Within r2SCAN+D4, Y3C [P-3m1] is found to have a largest local moment of 0.17 μB, a magnetic polarization J of 0.00 T, an absolute value of the spin polarization at E_F of 0.00 % and an energy gain of the FM state over the most stable alternative spin configuration of -8 meV per magnetic atom.
Within HSE06+D3, β-GaHO₂ [Pmn2₁] is found to have an atomic volume of 7.7 Å3/atom. When GaHO2 (Pnma) is measured, the volume is 8.21 Å³/atom (303 K, diffraction).
Within r2SCAN+rVV10, ordered CdTe₀.₂₅Se₀.₇₅ [Pmm2] is found to have a magnetization M of 0.00 μB/atom.
the (001) BiBr₄O₄Pr₃ surface [Pmm2] was studied in r²SCAN, where its γ_surf equals 0.08 J/m^2.
DyFe2SiC [Cmcm] was studied in r²SCAN, where its bulk modulus B equals 145 GPa.
Within r²SCAN, the (110) surface of BiRu2O7 [I212121] is found to have a r²SCAN adsorption energy of H of -2.16 eV, a r2SCAN E_ad(CH₃) of -0.41 eV and a ΔE(H*) − ΔE(CH₃*) computed with r2SCAN of -1.75 eV.
Within r²SCAN, Ag₃GeP₇ [P2₁/m] is found to have a shear modulus G of 37 GPa and a modulus of elasticity of 96 GPa.
Within derived from HSE06, and from the study of self-trapping (r2SCAN, with the carrier's self-interaction removed), with any spin-orbit correction, orthorhombic LaO₃Y is found to have a computed separation of the self-trapped hole level from the CBM (any SOC correction included in the gap) of 4.79 eV.